Computed values

Calculations on LiAlAsCl7 (P63mc) with r²SCAN+D4 yield a density of 2.04 g/cm³ and an energy above competing phases of 70 meV/atom. With r²SCAN+rVV10, we obtain for Zn2P2S6 (zinc phosphorus trisulfide) (C2) a volume of 22 Å³ per atom. Calculations on Ni3InH (Pm-3m) with DFT-r2SCAN yield a net magnetic moment of 0.0 μB per atom. With r²SCAN+rVV10, we obtain for MoSiN2S (P3m1) a net magnetic moment of 0.0 μB per atom. With DFT-r2SCAN, we obtain for LiMgAlF6 (P-31c) a bulk modulus of 95 GPa. With DFT-r2SCAN, we obtain for MnNi9Ga2 (P4/mmm) a density of 9.00 g/cm³, an energy above competing phases of 6 meV/atom, a cohesive energy of 4.48 eV/atom and a states at Fermi level of 0.57 per eV per atom. With DFT-r2SCAN, we obtain for Tl2PtS2 (Immm) a volume of 25 Å³ per atom. Calculations on K2AgCuO4 (Cmmm) with DFT-HSE06 yield a calculated band gap of 2.3 eV. Calculations on Na2Ti3O7 (sodium trititanate) (P2_1/m) with DFT-r2SCAN yield a volume of 12 Å³ per atom. Measurements on it find a volume of 12.16 Å³/atom (diffraction). With r²SCAN+U, we obtain for vanadium dioxide(M1) (P2_1/c) a calculated least direct gap of 1.09 eV. With DFT-r2SCAN, we obtain for Li2Mn2Hg13O3 (P-1) a calculated band gap of 0.0 eV. With r²SCAN+U, we obtain for NiMnF4 (I4/mcm) a largest atomic moment of 4.40 μB, a magnetisation of 0.52 T and a lead of parallel spins over the best other order of -12 meV per magnetic atom. Calculations on BaBiO2Cl (Cmcm) with DFT-HSE06 yield a calculated least direct gap of 4.36 eV, a calculated band gap with spin-orbit coupling of 4.06 eV, a density of 6.18 g/cm³ and an energy above competing phases of -51 meV/atom. In experiments on it, the band gap is 3.71 eV (powder, UV-vis diffuse reflectance). Calculations on CdIn2Se4 (cadmium indium selenide) (I-42m) with DFT-r2SCAN yield a volume of 29 Å³ per atom. With HSEsol, we obtain for KAu3S2 (P-3m1) a volume of 27 Å³ per atom. Calculations on alpha-bismuth(III) oxide (P2_1/c) (non-spin-polarized) with DFT-r2SCAN yield a volume of 17 Å³ per atom. Measurements on Bi2O3 (P21/c) find a volume of 16.51 Å³/atom (diffraction). Calculations on Mg2NiH4 (I-42m) with DFT-HSE06 yield a calculated band gap of 0.6 eV. Experimentally, Mg2NiH4 (low-temperature monoclinic, C2/c) has a band gap of 1.68 eV (powder, resistivity and reflection). Calculations on Cs3Lu2Cl9 (R3m) with DFT-PBE yield a formation energy of -2.2 eV per atom. Calculations on KZnAuS2 (Cmme) with DFT-HSE06 yield a calculated band gap of 2.4 eV. Calculations on Cs2NiCl6 (Fm-3m) with r²SCAN+rVV10 yield a net magnetic moment of 0.0 μB per atom. With r²SCAN+rVV10, we obtain for K2NiCl6 (Fm-3m) a net magnetic moment of 0.4 μB per atom. With DFT-r2SCAN, we obtain for LiSiBO4 (C222_1) a formation energy of -2.8 eV per atom. Calculations on CsMnI3 (cesium manganese iodide) (P6_3/mmc) with r²SCAN+U yield a formation energy of -1.3 eV per atom. With DFT-PBE, we obtain for Na4OBr2 (I4/mmm) a calculated least direct gap of 2.00 eV. With DFT-r2SCAN, we obtain for MnFeO4 (Cmmm) a volume of 9 Å³ per atom. Calculations on Y2Pt2In (P4/mbm) with DFT-r2SCAN yield a density of 10.31 g/cm³, an energy above competing phases of 31 meV/atom, a cohesive energy of 5.59 eV/atom and a states at Fermi level of 0.59 per eV per atom. With DFT-PBE, we obtain for MoReC (P6_3mc) a net magnetic moment of 0.0 μB per atom. With r²SCAN+U, we obtain for Li2NiTiO4 (I-4m2) a net magnetic moment of 0.0 μB per atom. Calculations on PNCl2 (dichlorophosphazene) (Pna2_1) with DFT-HSE06 yield a calculated band gap of 5.7 eV. With r²SCAN+U, we obtain for Cs2CoVF6 (Pmma) a net magnetic moment of 0.0 μB per atom. With DFT-PBEsol, we obtain for PaN2 (P-3m1) a net magnetic moment of 0.0 μB per atom. With r²SCAN+U+rVV10, we obtain for Rb2CuFeCl6 (C2/m) a formation energy of -1.5 eV per atom.